Within PBE, CuFeSe$_{2}$ (P3m1, #156) (+0.75% biaxial strain in the (0001) plane) is found to have a net magnetization of 0.94 μ_B/atom.
Within MACE-MPA-0 (machine-learned potential), CdInAlO4 (R3m) is found to have a Hill shear modulus of 42.13 GPa, an E$_{VRH}$ of 115.1 GPa, a c$_{11}$ of 198.5 GPa, a c$_{12}$ of 103.5 GPa, a c$_{13}$ of 107.8 GPa and a c$_{33}$ of 273.1 GPa.
Within PBE+D3(BJ), a 2D sheet of Ga$_{2}$STe$_{2}$ (remark: doubtful) is found to have a work function φ of 5.45 eV.
Within LDA, WC-type WN is found to have a formation energy from the elements of -0.49 eV/atom. In the lab, it shows a formation enthalpy of -24.5 kJ/mol (δ, WC-type, 298 K).
ZrSSe (P3m1, #156) was studied in r2SCAN (remark: doubtful: it includes the strain energy of another functional's geometry), where its formation energy from the elements equals -1.69 eV/atom.
Within r²SCAN+D3(BJ), PbSiAs$_{2}$ (R3m, #160) is found to have a cell length a of 3.887 Å, a lattice parameter c of 26.49 Å, a ρ of 5.535 g/cm³, a mean NN distance of 2.442 Å, a smallest first-neighbour distance of arsenic of 2.299 Å and a first-shell As bond distance (max.) of 2.459 Å.
fluorite-type CoSi$_{2}$ (Fm$\bar{3}$m, #225) was studied in PET-MAD-S 1.6 (machine-learned potential) (remark: without LO-TO splitting), where its highest optical phonon frequency at Γ equals 306 cm⁻¹.
Within GW (G₀W₀@PBE), Sr$_{2}$ZrSnO$_{6}$ (P4/mmm, #123) is found to have a theoretical band-gap energy of 3.93 eV.
ordered W$_{0.75}$Mo$_{0.25}$S$_{2}$ (Pmm2, #25) (+1.6% biaxial strain in the (010) plane) was studied in PBE+D3(BJ), where its theoretical band-gap energy equals 0.75 eV. Measurements on W0.75Mo0.25S2 (alloy, P63/mmc) find a band gap of 2.27 eV (1 layer, 300 K, scanning tunnelling spectroscopy).
Within PBE, Ta8Nb2Ge5 (C2/m) is found to have a theoretical band-gap energy of 0.00 eV.
Within r2SCAN, K$_{2}$GeBr$_{6}$ (P2$_{1}$/c, #14) is found to have a mean atomic volume of 31.4 Å3/atom.
Pd5Hg (P3m1) (+0.5% biaxial strain in the (11-20) plane) was studied in SevenNet-0 (machine-learned potential), where its mean atomic volume equals 16.5 Å3/atom.